Computed values

CeMg2Si2-type BaPd2As2
functional: DFT (PBEsol)
volume: 21 Å³/atom

Ru2RhNiAl4 in R-3m, uniaxially strained by -1% along [0001]
functional: PW91
density of states within about 0.2 eV of the Fermi level: 0.193 states/eV per atom
energy relative to the unstrained cell: 1.233 meV/atom
uniaxial stress, positive in tension: -3.044 GPa

AgInSn in Cm, ε_biax = -1% in the (010) plane
functional: DFT (PBE)
density of states within about 0.2 eV of the Fermi level: 0.419 states/eV per atom
mean in-plane stress, positive in tension: -0.693 GPa

cubic perovskite SrVO3, (001)-layered antiferromagnetic order
functional: DFT (PBE)
volume: 11 Å³/atom
expt.: SrVO3 (Pm-3m): volume = 11.33 Å³/atom (diffraction)